DFT results

* gadolinium ruthenium silicide GdRu2Si2 (#139): HSE near-Fermi-level density of states (DOS, window half-width ≈ 0.4 eV) 0.348 states/eV per atom, spin polarization near EF -2.99 %, largest on-site spin moment 7.134 μ_B; vs measured: ordered moment 6.98 μB (tetragonal ThCr2Si2-type, for Gd, 5 K, neutron powder diffraction)